Computed values

## Sn4S3Te5 in #6
r2SCAN+D3(BJ) results
formation energy: -0.25 eV per atom

## ZrTiSe4 in P-4m2
SevenNet-l3i5 (machine-learned potential) results
volume: 23.3 Å³ per atom
measured: ZrTiSe4 (P2/m): volume = 23.13 Å³/atom (diffraction)

## Ag9InAuBi in P3m1
AM05 results
formation energy: 0.00 eV per atom

## InGa5N6 (indium gallium nitride) in #156
PET-MAD-S 1.6 (machine-learned potential) results
volume: 12.0 Å³ per atom

## tetrataenite (NiFe), [001] axis strained uniaxially by +1.6%
SevenNet-0 (machine-learned potential) results
volume: 11.3 Å³ per atom
measured: unstrained NiFe (P4/mmm): volume = 11.49 Å³/atom (diffraction)

## Cs2KInI6 (cesium potassium indium iodide) in #225, +1.2% equibiaxial strain in (001)
MACE-MPA-0 (machine-learned potential) results
volume: 51.6 Å³ per atom

## HfZrN2 in P-1
PBEsol results
calculated band gap: 0.00 eV

## TaSi2C3 in P3m1, -2.4% biaxial strain in the (0001) plane, other dimensions held
r2SCAN results
mean distance to the nearest neighbour: 1.913 Å
shortest distance from Ta to its first shell of neighbours: 2.017 Å
longest distance from Ta to its first shell of neighbours: 2.138 Å

## NbWV2O8 (niobium tungsten vanadium oxide) in #10
MACE-MPA-0 (machine-learned potential) results
remark: doubtful: it relaxed to a cell whose proportions differ from the given one's by over 8%
volume: 11.6 Å³ per atom

## CaPbNb2O6 (calcium lead niobium oxide) in #38, [100] axis strained uniaxially by -1.5%
SevenNet-l3i5 (machine-learned potential) results
volume: 13.5 Å³ per atom

## YMn6NiO12 (yttrium manganese nickel oxide) in #12
PBE+U results
net magnetic moment: 1.25 μB per atom

## HfNbV2O8 (hafnium niobium vanadium oxide) in #12, ferromagnetic (110) sheets with alternating magnetization
LDA results
volume: 10.7 Å³ per atom

## Mo2SeTe3 in #156, [11-20] axis strained uniaxially by +1%
PBE+D3(BJ) results
remark: without LO-TO splitting
highest zone-center phonon frequency: 313 cm⁻¹

## NaSrNbBiO6 in #216
r2SCAN results
density: 5.893 g/cm³
mean distance to the nearest neighbour: 2.185 Å
lattice constant a: 8.306 Å
mean distance from the Sr site to its 12 nearest neighbours: 2.939 Å

## ZnBiF6 in R-3
PBE results
volume: 17.1 Å³ per atom

## CdSn2O3 in C2/m
PBE results
volume: 18.7 Å³ per atom